Calculated properties

Task: estimate the HSE06+D3 result for wurtzite zinc telluride (#186).
Answer: HSE06 bulk modulus 54 GPa, G_HSE06 24 GPa, Young's modulus E from the HSE06 hybrid functional 63 GPa, Debye velocity 2.281 km/s and modulus of rigidity for the most compliant shear plane and direction 19.7 GPa
When ZnTe (F-43m) is measured, the bulk modulus is 50 GPa, the shear modulus is 23.4 GPa and the Young's modulus is 61.3 GPa (bulk sample, nanoindentation).

Task: estimate the hybrid DFT (HSE06) result for PbTi(BO3)2 (R-3).
Answer: HSE06 bulk modulus 121 GPa, G_HSE06 54 GPa and Young's modulus E from the HSE06 hybrid functional 141 GPa

Task: estimate the hybrid DFT (HSE06) result for In₄AsP₃ (#38).
Answer: HSE06 bulk modulus 66.3 GPa, G_HSE06 34 GPa and Young's modulus E from the HSE06 hybrid functional 87 GPa

Task: estimate the hybrid DFT (HSE06) result for NiSO4 (Cmcm).
Answer: HSE06 bulk modulus 87 GPa, G_HSE06 56 GPa and Young's modulus E from the HSE06 hybrid functional 137 GPa

Q: What does hybrid DFT (HSE06) give for PdAs2O6 (P-31m)?
A: The HSE06 bulk modulus is 166 GPa, the G_HSE06 is 87.4 GPa and the Young's modulus E from the HSE06 hybrid functional is 223 GPa.

Task: estimate the hybrid DFT (HSE06) result for Au2RhIn (P4/mmm).
Answer: HSE06 bulk modulus 158 GPa, G_HSE06 58 GPa and Young's modulus E from the HSE06 hybrid functional 154 GPa

Q: What does HSE06+D3 give for Cu₂Ga₂Te₃Se (#5)?
A: The HSE06 bulk modulus is 64 GPa, the G_HSE06 is 29 GPa, the Young's modulus E from the HSE06 hybrid functional is 75 GPa, the Debye velocity is 2.437 km/s and the modulus of rigidity for the most compliant shear plane and direction is 17.8 GPa.

Q: What does hybrid DFT (HSE06) give for CrB-type scandium monosilicide (#63)?
A: The HSE06 bulk modulus is 110 GPa, the G_HSE06 is 79 GPa and the Young's modulus E from the HSE06 hybrid functional is 191 GPa.